compound, symmetry, case, method, remark, result, observed
Ca1 Mn1 Zn2, "P4/nmm, #129", "(100)-oriented surface, film 6.1 angstroms in thickness", GGA-PBEsol, -, workfunction 3.34 eV, -
PbSiGe6, Amm2, -, GFN1-xTB (tight binding), -, "electronic DOS in a window of about ±0.4 eV centered on the Fermi energy 0.122 states/eV per atom; isotropic shear modulus μ (Hill approximation) 26.25 GPa; E_Hill 68.50 GPa; maximum phonon frequency at Γ (simulation cell) 251.9 cm^-1; Poisson's ratio from the Hill-averaged bulk and shear moduli 0.304; speed of sound (longitudinal, polycrystalline) 4.179 km s⁻¹", -
Ag1 In1 Mg6, "P4/mmm, #123", "Mg-site Mn (next to 4 In and 8 Mg), 1 in every 24 substituted", r²SCAN, doubtful: it includes the strain energy of another functional's geometry, substitution energy 0.28 eV, -
Hf1 Nb2 O8 Zr1, "I-42m, #121", -, GGA-PBEsol, -, alloy formation enthalpy from the P-4m2 parent compounds ZrNbO4 and HfNbO4 0.069 meV atom⁻¹, -
Bi2 S3 Sb2 Se1 Te2, "Cm, #8", -, SCAN, -, calculated E_g (direct) 0.572 eV, -
beta-GaS, "P63/mmc, #194", "(0001) biaxial strain, ε_∥ = -2.25%", r2SCAN+D3(BJ), -, calculated widest gap in the density of states around E_F 2.018 eV; calculated energy gap between occupied and unoccupied states 2.018 eV, "unstrained GaS (beta polytype, hexagonal, P63/mmc): band gap 2.59 eV (77 K)"
Co2 Ni2 Pt1, "R3m, #160", "(11-20)-oriented surface, film 5.1 angstroms in thickness", GGA-PBE, -, net spin moment 1.07 μB/atom, -
Ag2 Cu1 Sn1, "P21/m, #11", "(010)-oriented surface, film 4.5 angstroms in thickness", DFT-LDA, -, electronic DOS in a window of about ±0.2 eV centered on the Fermi energy 0.510 states/eV per atom, -
monoclinic GaAlO3, C2/m, -, DFT-LDA, -, volume per atom 9.8 Å³/atom, -
Pt3 S2 Se4, "Cm, #8", "(010)-oriented surface, film 7.4 angstroms in thickness", DFT-LDA, -, calculated energy band gap 0.00 eV, -
BN, P-6m2, "sheet, 3 layers", DFT-LDA, -, electron affinity 1.73 eV, "BN (cubic, F-43m): electron affinity -0.3 eV"
Cu2AlBSe4, I-4, -, DFT-LDA, -, volume per atom 18.4 Å³/atom, -
As2 Ge3 P4 Si3, "Cm, #8", "2D form, layer count 1", HSE06@PBE, doubtful, electron affinity 3.58 eV, -
Se1 Te1 Zn2, "P3m1, #156", "neutral Te-site vacancy (site 2 of 2), 32-atom simulation cell", GGA-PBE, -, average outward displacement of the defect's nearest neighbors -0.088 angstrom; maximum host-atom displacement Δr_max 1.202 angstrom, -
NbW2Mo3, Cmm2, "(010) surface, 9.0 Å film", r²SCAN, doubtful: it includes the strain energy of another functional's geometry, surface energy 3.09 J/m2, -
Mo5 W2, "C2/m, #12", "(100)-oriented surface, film 9.4 angstroms in thickness", GGA-PBEsol, -, workfunction 4.15 eV, -